compound  space group  system  measured  theory  calculated bandgap energy [eV]
Al3InP2SbAs  Cm, #8  -  -  TASK  1.81
AuIr2Si2(101) surface  I4/mmm, #139  6.9 Å film  -  BEEF-vdW  0.00
GeI2  P63mc  sheet, 4 layers  bulk GeI2 (P-3m1): band gap = 2.59 eV (optical measurement)  GLLB-SC  3.12
Li2ZrO3  Cmmm  (100) surface, 8.4 Å film  bulk Li2ZrO3 (C2/c): smallest direct gap = 5.5 eV (powder, UV-vis diffuse reflectance)  r2SCAN+rVV10  4.83
PbS2  -  slab model of the (010) surface, about 10 Å thick  -  HSE  1.32
La4N2O  R-3m  (11-20) surface, 9.1 Å film  -  HSE  0.00
WNb3C4(11-20) surface  R-3m, #166  7.8 Å film  -  GGA-PBEsol  0.00
AgPdYMg(110) surface  F-43m, #216  21.6 Å film  -  HSE  0.00
In3Sr2  Fdd2, #43  -  -  HSE  0.00
Co2CuSrF8(010) surface  Cmmm, #65  3.6 Å film  -  HSE  1.03
GaNiV4(100) surface  Cmmm, #65  5.9 Å film  -  r2SCAN+rVV10  0.00
BaCaZn  P4/mmm  -  -  GGA-PBEsol  0.00
SnLa(001) surface  Cmcm, #63  6.6 Å film  -  HSE  0.00
AlSb(010) surface  Cm, #8  6.4 Å film  bulk AlSb (F-43m): band gap = 1.6 eV  HISS  0.00
Ga5N2P2As  Imm2, #44  -  -  GAM  0.73
RuTaO4(110) surface  I41md, #109  9.6 Å film  -  HSE  1.13